| Formula | Symmetry | System | Theory | Computed band gap [eV] | lab value |
|---|---|---|---|---|---|
| BeCu$_{2}$GeS$_{4}$ | I-4 | -1% biaxial strain in the (001) plane | HSE12s | 2.64 | - |
| powellite (CaMoO$_{4}$) | - | - | LC-ωPBE | 10.63 | band gap 4.76 eV (single crystal, optical absorption edge) |
| LiO | Cmce | - | hybrid DFT (HSE06) | 5.29 | LiO (P63/mmc): optical gap 3.0 eV (powder, 295 K, UV/Vis diffuse reflectance) |
| Hf$_{2}$SnV$_{2}$S$_{10}$ | P-3m1 | - | HSEsol | 0.00 | - |